Simulation summary

Co6 Rh1 Ru1 (space group Pmm2, no. 25), -2% biaxial strain in the (001) plane
functional: GGA-PBEsol
mean atomic volume: 11 Å^3/atom

Cs3 O4 Rh1 (space group I4/mmm, no. 139)
functional: r²SCAN
heat of formation: -1.2 eV atom⁻¹

C4H9NO3 (space group P212121)
functional: HSE06+D3
lattice parameter a: 5.086 Å
cell length b: 7.656 Å
lattice constant c: 13.48 Å
density ρ: 1.507 g cm⁻³
average distance from each atom to its closest neighbor: 1.094 Å
experiment: a = 6.388, b = 8.213, c = 10.721 Å (100 K, diffraction, on the paper's own axes)

Ga2 Mg1 Rh2 Y1 (space group P-3m1, no. 164)
functional: r²SCAN
mean atomic volume: 18 Å^3/atom

Ag4 Cu4 Ru1 (space group I4/mmm, no. 139)
functional: PET-OMat-S (machine-learned potential)
C44: 54.41 GPa
Poisson's ratio (Hill): 0.369
v_L (polycrystal): 4.160 km s⁻¹
transverse wave speed c_T in a polycrystalline solid: 1.895 km s⁻¹
Debye temperature Θ_D from the average sound velocity: 258.9 K

Au2 Ca4 O1 (space group P21/m, no. 11)
functional: MS-B86bl
N(E) within ~0.4 eV of E_F: 0.433 states/eV per atom

Ag6 O6 Se1 (space group R-3, no. 148), +1% biaxial strain in the (11-20) plane
functional: GGA-PBEsol
N(E) within ~0.4 eV of E_F: 0.227 states/eV per atom
strain energy: 0.530 meV/atom
avg. in-plane stress (+ = tension): 0.733 GPa

AgH4WNTe4 (space group I-4)
functional: DFT-LDA
heat of formation: -0.2 eV atom⁻¹